C2H6Cl2SO (space group P2_1, monoclinic), at 2 GPa by r²SCAN+D3(BJ) -> cell length a 5.382 Å, unit cell dimension b 6.728 Å, c lattice constant 7.586 Å, ρ_calc 1.851 g/cc, avg. NN distance r_NN 1.339 Å, distance from hydrogen to the closest atom in its first coordination shell 1.083 Å
cubic SrMoO3 (space group Pm-3m) by DFT-HSE06 -> VRH Poisson's ratio 0.304, polycrystalline longitudinal elastic wave velocity v_l 7.328 km/s, speed of sound (shear waves, polycrystal) 3.889 km/s, Debye temperature from elastic constants 560.0 K; vs measured: Debye temperature 510 K (polycrystal, 89% dense, from elastic constants, ultrasonic pulse-echo sound speeds)
InAlPSb (space group P2_1/m, monoclinic), (001) in-plane biaxial strain of -1% by DFT-r2SCAN -> average volume per atom 22.7 Å^3/atom
SrScO3 (space group Pm-3m, cubic) by DFT-PBEsol -> theoretical energy gap 0.00 eV
InAl5P2As4 (space group P3m1, trigonal), at 2 GPa by DFT-PBEsol -> m_e* 0.34 m0
Ti6CoPt (space group I4/mmm, tetragonal), (001) in-plane biaxial strain of +2% by DFT-r2SCAN -> ε_⊥ (normal to the (001) plane) -2.255 %
Co2RuAl4 (space group R3m, rhombohedral) by r²SCAN+rVV10 -> average volume per atom 13.5 Å^3/atom
PbSn2HgSe4 (space group Imma, orthorhombic), Imma configuration, 62% heteroatomic pairs by DFT-r2SCAN -> ρ_calc 7.408 g/cc, avg. NN distance r_NN 2.985 Å, cell length a 8.485 Å, unit cell dimension b 12.05 Å, c lattice constant 8.430 Å